compound; space group; case; measured; theory; remark; result
InGaAlN3; P3m1; -; -; DFT-PBEsol; -; atomic volume 12.4 Å³ per atom
rhombohedral ScGaAl2O6; R3, rhombohedral; +1.5% uniaxial strain along [0001]; -; DFT-PBE; -; calculated energy gap 4.70 eV
orthorhombic ordered Ta0.5Nb0.5Sb; Imm2, orthorhombic; -; -; DFT-PBEsol; without LO-TO splitting; highest phonon wavenumber at q = 0 (without LO–TO splitting) 238 cm⁻¹
tetragonal HfZr2Se6; I4/mmm, tetragonal; -; -; MACE-MPA-0 (machine-learned potential); -; lowest optical phonon frequency at Γ (imaginary shown as negative) 30.93 cm⁻¹
cubic Fe4Co3Pd; Im-3m, cubic; -; -; PET-OMat-S (machine-learned potential); -; "modulus of rigidity (Hill average) 34.75 GPa; E_Hill 97.58 GPa; C11 170.3 GPa; C12 169.1 GPa; C44 112.9 GPa"
WSiC2; Pm; +1.5% uniaxial strain along [010]; -; DFT-PBEsol; -; density of states within about 0.4 eV of the Fermi energy 0.353 states/eV per atom
monoclinic ordered Sn0.5Si0.5O2; C2, monoclinic; +2.4% biaxial strain in the (010) plane, other dimensions held; -; DFT-PBEsol; -; reciprocal of the direction-averaged inverse hole effective mass 1.783 m₀
trigonal Mo3O; P-31c, trigonal; at 4.5 GPa; -; DFT-PBEsol; -; atomic volume 12.9 Å³ per atom
AlPN2; -; 2D sheet; -; DFT (r2SCAN); -; CBM effective mass 0.30 m₀
orthorhombic SnWO5; Pmm2, orthorhombic; -; -; CHGNet 0.3.0 (machine-learned potential); doubtful; atomic volume 13.2 Å³ per atom
tetragonal AgCuIn; I4mm, tetragonal; +0.5% uniaxial strain along [001]; -; DFT-PBE; -; "density of states within about 0.2 eV of the Fermi energy 0.254 states/eV per atom; mean magnitude of the group velocity on the Fermi surface 11.83 10⁵ m/s"
trigonal Cu2ScGaO4; P-3m1, trigonal; -; -; DFT-PBE; -; "ρ 5.204 g/cc; mean NN distance 1.908 Å; unit cell dimension a 3.129 Å; lattice parameter c 11.51 Å; mean Sc-site bond distance (CN = 6) 2.097 Å"
hexagonal TiSiO4; P6_3mc, hexagonal; +1% biaxial strain in the (0001) plane; -; DFT-PBEsol; -; perpendicular strain ε_⊥ along the (0001) normal -1.168 %
orthorhombic RuPb2; Pnnm, orthorhombic; on the lattice of RuSb2; -; DFT-PBE; -; density of states within about 0.2 eV of the Fermi energy 0.504 states/eV per atom
monoclinic ordered TaGe0.5Si1.5; C2, monoclinic; -; -; DFT-PBE; -; density of states within about 0.2 eV of the Fermi energy 0.328 states/eV per atom
tausonite (SrTiO3); -; at 4.5 GPa; SrTiO3 (Pm-3m) at ambient pressure: volume = 11.91 Å³/atom (diffraction); DFT (LDA); -; atomic volume 11.3 Å³ per atom